Formula; Space group; System; measured; Functional; Remark; Result
tetragonal BaO₃Ti; P4mm; -; band gap = 3.3 eV (perovskite, approximate); HSE06; -; calculated band gap 3.30 eV
LiTaO3; P4/mbm; -; LiTaO3 (R3c): volume = 10.56 Å³/atom (diffraction); PBE; -; volume 11.6 Å³/atom
tetragonal BaIn₂; P4/nmm; -4.5% strain applied along the [110] axis; -; PBEsol; -; lowest optical phonon at the zone centre (negative if imaginary) 49.44 cm⁻¹
tetragonal In₂Ti; I4/mmm; -; -; LDA; doubtful; density of states within about 0.2 eV of the Fermi level 0.505 states/eV per atom
tetragonal FeO; I4̄m2; at p = 3 GPa; -; LDA; doubtful; change in volume -2.509 %
tetragonal Co₂IrTi; P4/mmm; -; -; MACE-MPA-0 (machine-learned potential); -; "shear modulus (Hill average) 100.2 GPa; Young's modulus (Hill average) 258.9 GPa; elastic constant C11 343.4 GPa; elastic constant C12 193.4 GPa; elastic constant C13 166.3 GPa; elastic constant C33 213.1 GPa"
trigonal ordered Sn₀.₈₇₅Si₀.₁₂₅; P3m1; -; -; r2SCAN; -; volume 33.2 Å³/atom
InAlPAs; R3m; +2% biaxial strain in the (0001) plane, other dimensions held; -; GLLB-SC; -; calculated smallest direct gap 1.563 eV
HfTa4C5; Immm; -1% uniaxial strain along [001]; -; LAK; -; calculated band gap 0.00 eV
rhombohedral ordered Sn₀.₂₅Si₀.₇₅; R3m; +1.5% biaxial (0001) strain at constant perpendicular cell length; -; HSE06; -; calculated smallest direct gap 0.514 eV
tetragonal ordered Ge₂.₅Si₀.₅N₄; I4̄; -; -; PBE0@PBE; -; calculated smallest direct gap 4.543 eV
rhombohedral ordered AlP₀.₅As₀.₅; R3̄m; -; -; PBEsol; -; bulk modulus 99 GPa
trigonal Ga₃P₂Sb; P3m1; constrained to the In₃P₂Sb lattice; -; r2SCAN; -; "mean distance to the nearest neighbour 2.567 Å; mean distance from the Ga site to its 4 nearest neighbours 2.655 Å"
trigonal ordered Sn₁.₅Ge₀.₅C; P3m1; -; -; PBEsol; -; formation energy 0.65 eV/atom
orthorhombic InP₃Sb₂; Imm2; constrained to the InAl₂P₃ lattice; -; PBEsol; -; "mean distance to the nearest neighbour 2.403 Å; mean distance from the Sb site to its 4 nearest neighbours 2.713 Å"
h-BN; -; +1% strain applied along the [0001] axis; -; rev-vdW-DF2; -; "energy relative to the unstrained cell 0.021 meV/atom; uniaxial stress, positive in tension 0.340 GPa"